Task: estimate the r2SCAN result for CdSbS2Br (space group C2/m) (-1.5% uniaxial strain along [100]).
Answer: distance from sulfur to the furthest atom in its first coordination sphere 2.993 Å and mean transverse strain ε<sub>trans</sub> 0.393 %

Q: What does AM05 give for RbLiTa2O6 (space group Fm-3m)?
A: The V/N is 12.6 A^3/atom.

Q: What does PBEsol give for MgScGaO4 (space group R3m) (+3% biaxial strain in the (0001) plane)?
A: The hole eff. mass (directional harmonic avg.) is 1.393 mₑ, the E<sub>strained</sub> − E<sub>unstrained</sub> is 16.32 meV per atom and the mean biaxial stress (tension positive) is 7.516 GPa.

Q: What does BLYP+U give for monoclinic Y<sub>2</sub>TiSiO<sub>7</sub> (space group Cm) (remark: doubtful)?
A: The hole eff. mass (directional harmonic avg.) is 3.957 mₑ.

Q: What does PET-OMAD-S (machine-learned potential) give for tetragonal Ca<sub>2</sub>Sb (space group I4/mmm)?
A: The formation energy from the elements is -0.92 eV atom⁻¹.

Q: What does PET-MAD-S 1.6 (machine-learned potential) give for trigonal Ba<sub>3</sub>SrTa<sub>2</sub>O<sub>9</sub> (space group P-3m1) (-1.6% (11-20) biaxial strain)?
A: The V/N is 15.2 A^3/atom.
In experiments on unstrained Ba3SrTa2O9 (P63/mmc), the volume is 16.34 Å³/atom (diffraction).

Q: What does HSE06@PBE give for rock-salt MgTe?
A: The theoretical min. direct gap is 3.179 eV.
Experiment gives MgTe (zincblende, F-43m) a band gap of 3.4 eV (direct, low temperature).

Q: What does PET-OMat-S (machine-learned potential) give for orthorhombic TiNbO<sub>4</sub> (space group Cmmm) (under uniaxial strain of +3% in the [001] direction, other dimensions fixed)?
A: The E<sub>strained</sub> − E<sub>unstrained</sub> is 11.42 meV per atom and the σ (uniaxial, tension positive) is 10.08 GPa.

Task: estimate the PET-OMAD-S+D3(BJ) (machine-learned potential) result for orthorhombic ordered Ga<sub>0.5</sub>Al<sub>0.5</sub>P (space group Pmn2<sub>1</sub>) (-1.5% (001) biaxial strain).
Answer: E<sub>strained</sub> − E<sub>unstrained</sub> 3.420 meV per atom and mean biaxial stress (tension positive) -1.879 GPa

Task: estimate the rigid-ion Morse (force field) result for tetragonal ZrSiO<sub>4</sub> (space group I4<sub>1</sub>/amd) (-1.5% (001) biaxial strain).
Answer: E<sub>strained</sub> − E<sub>unstrained</sub> 8.947 meV per atom and mean biaxial stress (tension positive) -8.991 GPa

Task: estimate the LDA result for orthorhombic In<sub>2</sub>AlNAs<sub>2</sub> (space group Imm2).
Answer: mean density of states in a window of roughly ±0.2 eV centred on E<sub>F</sub> 0.089 states/eV per atom

Q: What does MACE-MPA-0 (machine-learned potential) give for orthorhombic Sr<sub>2</sub>TaO<sub>2</sub>S<sub>2</sub> (space group Imm2)?
A: The formation energy from the elements is -2.25 eV atom⁻¹.

Q: What does GFN1-xTB (tight binding) give for trigonal PbSi<sub>3</sub>C<sub>2</sub>Ge<sub>2</sub> (space group P3m1)?
A: The V/N is 17.3 A^3/atom.

Task: estimate the PBE result for trigonal ordered Cd<sub>0.5</sub>Zn<sub>0.5</sub>S (space group P3m1) (+4.5% (0001) biaxial strain).
Answer: a-axis length 4.189 Å, c lattice constant 12.86 Å, ρ<sub>calc</sub> 4.111 g/cm3, mean distance to the closest neighbouring atom 2.453 Å, min. S–1NN distance 2.354 Å and distance from sulfur to the furthest atom in its first coordination sphere 2.572 Å

Q: What does PBE give for WTiN2 (space group P3m1)?
A: The V/N is 10.0 A^3/atom.

Task: estimate the PBE result for orthorhombic Pb<sub>3</sub>CdSn<sub>2</sub>Te<sub>6</sub> (space group Amm2) (-3% biaxial (100) strain at constant perpendicular cell length) (remark: doubtful).
Answer: mean density of states in a window of roughly ±0.4 eV centred on E<sub>F</sub> 0.123 states/eV per atom

Task: estimate the HSE06@PBE result for trigonal ordered Cs<sub>0.5</sub>Li<sub>1.5</sub>S (space group P-3m1) (-2% (0001) biaxial strain).
Answer: theoretical min. direct gap 3.820 eV

Q: What does PBE give for In3P2As (space group P3m1)?
A: The formation energy from the elements is -0.23 eV atom⁻¹.

Q: What does PBE give for orthorhombic NbMoN<sub>2</sub> (space group Pmm2)?
A: The mean density of states in a window of roughly ±0.2 eV centred on E<sub>F</sub> is 0.410 states/eV per atom and the mean carrier speed at the Fermi energy is 4.403 10⁵ m/s.

Task: estimate the PBE result for trigonal Na<sub>2</sub>LiF<sub>3</sub> (space group P-3m1) (+2% biaxial (0001) strain at constant perpendicular cell length).
Answer: E<sub>strained</sub> − E<sub>unstrained</sub> 2.435 meV per atom and mean biaxial stress (tension positive) 2.225 GPa

Task: estimate the PBEsol result for a free-standing 2D crystal of TiPO<sub>3</sub> (remark: doubtful).
Answer: D(E<sub>F</sub>) 0.323 states/eV per atom, spin polarisation of the electronic states near the Fermi level -66.02 % and maximum site-projected spin moment 0.596 Bohr magnetons

Task: estimate the PBEsol result for tetragonal ordered GaTe<sub>0.5</sub>Se<sub>0.5</sub> (space group P4/mmm).
Answer: formation energy from the elements -0.04 eV atom⁻¹

Q: What does PBEsol give for tetragonal SrLaGaO<sub>4</sub> (space group I4mm) (+2% uniaxial deformation along [110])?
A: The mean transverse strain ε<sub>trans</sub> is -0.519 %.

Task: estimate the PBE+U result for hexagonal CsRb<sub>2</sub>Mn<sub>3</sub>F<sub>9</sub> (space group P6<sub>3</sub>/mmc).
Answer: total magnetic moment per atom 0.00 Bohr magnetons per atom